First-principles data

According to rVV10, monoclinic Sn4PtS3Se7 (Cm) has a formation energy of -0.4 eV/atom.

According to EV93, triclinic Sr4Pt4InGaSn6 (P1) has a density of states within about 0.4 eV of the Fermi level of 0.355 states/eV per atom.

According to GGA-PBEsol, monoclinic Ni3CuSn3 (Cm) (remark: without LO-TO splitting) has a highest zone-center phonon of 275 cm-1.

At the HSE level, a neutral F interstitial in 2H-AgNiO2 (P63/mmc) (32-atom cell) (remark: doubtful: the cells may differ in a second way, such as a distortion that only some of them made, so their differences needn't come from the stated change) shows a largest spin moment on one atom of 1.685 μB.

In experiments on bulk ZrB12 (Fm-3m), the band gap is 0 eV (a metal, no gap). According to HSE, the (001) surface of ZrB12 (Fm-3m) (7.4 Å film) has a calculated band gap of 0.0 eV.

According to AM05, monoclinic Sc4GaAl3N8 (Cm) has a calculated widest gap near the Fermi level of 2.553 eV and a calculated gap between filled and empty levels of 2.553 eV.

According to HSE, a neutral F interstitial in Ca2CrPO7 (Cm) (33-atom cell, from the pure elements) (remark: doubtful: it includes the strain energy of another functional's geometry) has a formation energy of -1.2 eV.

At the r2SCAN+D4 level, the (100) facet of orthorhombic Ga5P3As2 (Imm2) (7.8 Å film) shows an electron affinity of 4.0 eV.

According to PET-OMat-S (machine-learned potential), monoclinic Pb2Sn2S2TeSe (C2/m) has a bulk modulus of 31 GPa.

At the r²SCAN level, the (100) facet of orthorhombic Pb2SnSe3 (Cmmm) (9.1 Å film) (remark: doubtful) shows a surface energy of 0.2 J/m2.

According to r2SCAN+rVV10, monoclinic CsTaP2O8 (C2/m) has a volume of 16 Å³/atom.

At the GGA-PBEsol level, a Sn_{Bi} center in tetragonal indium monobismuthide (P4/nmm) (1 in 16) shows a lattice constant a of 4.894 Å, a lattice constant c of 4.845 Å, a mean distance from the doped site to its 4 nearest neighbours of 3.137 Å and a change in volume per atom of -0.881 %.

At the BEEF-vdW level, a Vac_{Zr}^0 center in tetragonal Zr2CoNi9 (P4/mmm) (48-atom cell, from the pure elements) (remark: doubtful: it includes the strain energy of another functional's geometry) shows a formation energy of 2.9 eV.

According to PET-MAD-S 1.6 (machine-learned potential), the (100) facet of tetragonal NaMg2AlS4 (I-42m) (12.0 Å film) has a surface energy of 0.8 J/m2.

According to HSE, a Pd_{Ta} center in wolframite indium orthotantalate (1 in 4) has a lattice constant a of 4.808 Å, a lattice constant b of 5.763 Å, a lattice constant c of 5.190 Å, a mean distance from the doped site to its 6 nearest neighbours of 1.968 Å and a change in volume per atom of -0.698 %.

According to HSE, the (010) facet of monoclinic PbSnSSe (Cm) (10.6 Å film) has an electron affinity of 3.9 eV.

According to PET-OMAD-S (machine-learned potential), tetragonal LaYAu8Ag4 (P4/mmm) has a volume of 19 Å³/atom.

According to HSE, the (101) facet of tetragonal Ti4CrGe3 (I4/mcm) (8.8 Å film) has a work function of 4.0 eV.

At the r²SCAN level, the (010) facet of monoclinic Ga4N2PAs (Cm) (8.8 Å film) shows a calculated band gap of 0.6 eV.

According to GGA-PBEsol, Ra2BiSb3O12 (C2) has a formation energy of -1.8 eV/atom.

At the r²SCAN level, a Vac_{Na}^0 center in rhombohedral NaHgF3 (R3c) (40-atom cell, from the pure elements) shows a formation energy of 6.1 eV.

At the GGA-PBEsol level, rhombohedral Ag5Sn (R32) shows a density of states within about 0.4 eV of the Fermi level of 0.271 states/eV per atom.

According to PET-MAD-S 1.6 (machine-learned potential), monoclinic SrCa4S5 (C2/m) has a bulk modulus of 58 GPa.

According to GGA-PBEsol, triclinic Mg7Sc7P2Se12 (P1) (far pair) has a density of states within about 0.4 eV of the Fermi level of 0.484 states/eV per atom.

According to HSE, tetragonal HfCrAl6 (P4/mmm) has a density of states within about 0.4 eV of the Fermi level of 0.248 states/eV per atom, a spin polarisation near the Fermi level of -32.40 % and a largest spin moment on one atom of 3.436 μB.

At the AM05 level, cubic Pd6Ag2B (Fm-3m) (remark: doubtful) shows a density of states within about 0.4 eV of the Fermi level of 0.554 states/eV per atom.

According to HSE, a neutral Mn-on-Ag antisite (4-fold site) in Ag2MnCl5 (P1) (32-atom cell, from the pure elements) (remark: doubtful: it includes the strain energy of another functional's geometry) has a formation energy of -3.3 eV.

At the GGA-PBEsol level, monoclinic SnPb5S3Te2Se (Cm) shows a volume of 28 Å³/atom.

According to HSE, In substituting for Tl in NaSr2TlCl6 (R3) (1 in 4) has a calculated widest gap near the Fermi level of 4.728 eV and a calculated gap between filled and empty levels of 4.728 eV.

At the r²SCAN level, the (110) surface of V3Se4 (C2/m) (6.4 Å film) (remark: not the ground state) shows an ionization potential of 5.1 eV.

At the HSE level, the (010) facet of monoclinic Pb5CdSe6 (C2/m) (12.8 Å film) shows an ionization potential of 5.0 eV.

At the HSE level, KHBr2 (I4/mcm) shows a formation energy of -1.1 eV/atom.